Simulation summary

SrCaPdPt (Amm2, orthorhombic) | r²SCAN | volume per atom 24.8 Å^3/atom
SrRh₂Zn₃ (Cmcm, orthorhombic) | r²SCAN | volume per atom 18.5 Å^3/atom
SrCa2US6 (R3) | r2SCAN+rVV10 | volume per atom 26.4 Å^3/atom
ordered Ta₀.₄₃₇₅Nb₀.₅₆₂₅ (Pm3̄m, cubic) | r²SCAN | volume per atom 18.1 Å^3/atom
C₁₀H₅Cl₂NO₂ (P1̄, triclinic) | r2SCAN+rVV10 | volume per atom 11.0 Å^3/atom; vs measured: volume 11.82 Å³/atom (173 K, diffraction)
CaTc2F11 (I4/mcm) | r²SCAN | volume per atom 14.4 Å^3/atom
MgIn₃Sn₃ (R3̄, rhombohedral) | r²SCAN | volume per atom 25.9 Å^3/atom
Mn3C (Cmcm) | r²SCAN | volume per atom 10.6 Å^3/atom
C₃₆H₃₀I₂P₂Pd (P1̄, triclinic) | r2SCAN+rVV10 | volume per atom 11.2 Å^3/atom
PtC₁₀N₂H₁₀Cl₂ (P1̄, triclinic) | r2SCAN+rVV10 | volume per atom 11.0 Å^3/atom; vs measured: volume 11.38 Å³/atom (100 K, diffraction)
Na₃NiCo₃O₈ (R3̄m, rhombohedral) | r2SCAN+U | volume per atom 9.8 Å^3/atom
RbK₂PuI₆ (R3, rhombohedral) | r2SCAN+U | volume per atom 50.6 Å^3/atom
Y₅BiTe₅ (C2/m, monoclinic) | r2SCAN+rVV10 | volume per atom 31.6 Å^3/atom
YSc4Al5 (P4/mmm) | r²SCAN | volume per atom 20.0 Å^3/atom
PtS2 (P21/c) | r2SCAN+rVV10 | volume per atom 19.5 Å^3/atom; vs measured: PtS2 (P-3m1): volume 18.26 Å³/atom (diffraction)
Ba₃GaAlSn₂ (Imm2, orthorhombic) | r²SCAN | volume per atom 35.6 Å^3/atom